Simulation summary

PBEsol predicts that CuAu-ordered GaAlN2 (P-4m2) (at 6 GPa) has a computed band gap of 3.01 eV.
DSH gives Cs3AuBr2 (No. 139) a computed smallest direct gap of 4.523 eV.
r2SCAN gives Sr2Au (Pnnm) (+1.2% biaxial strain in the (010) plane) a longest distance from Sr to its first shell of neighbours of 3.141 Å and a strain normal to the (010) plane of -1.190 %.
HSE06 predicts that B2 RhGa has a volume of 13.5 Å³ per atom. As measured, it has a volume of 13.55 Å³/atom (diffraction).
PET-OMAD-S (machine-learned potential) gives Cu2CdGeS2Se2 (No. 42) (biaxially strained by -2.4% in the (001) plane) a lowest optical phonon at the zone centre (negative if imaginary) of 48.84 cm⁻¹.
r2SCAN gives TlLaF4 (P4/mmm) a lowest optical phonon at the zone centre (negative if imaginary) of 56.69 cm⁻¹, a mean lattice thermal conductivity at 300 K of 2.035 W/(m K), a lattice thermal conductivity across the c axis at 300 K of 2.365 W/(m K), a lattice thermal conductivity along the c axis at 300 K of 1.375 W/(m K) and a mean lattice thermal conductivity at 300 K with a single isotope of each element of 2.036 W/(m K).
GLLB-SC predicts that Pb2CdS3 (No. 71) has a computed smallest direct gap of 1.959 eV.
vdW-DF gives SrLaCo (No. 63) a formation energy of -0.04 eV per atom.
r2SCAN+D3(BJ)-ATM predicts that AlSc4InN6 (No. 156) (remark: doubtful: it includes the strain energy of another functional's geometry) has a formation energy of -1.69 eV per atom.
PBEsol predicts that TiAg2Zn (No. 139) has a volume of 15.7 Å³ per atom.
PBEsol predicts that Pb2CdSnSe4 (R3m) (+0.8% uniaxial strain along [0001]) has a volume of 26.4 Å³ per atom.
HISS gives RuCu8 (No. 139) (at p = 3 GPa) a volume of 11.9 Å³ per atom.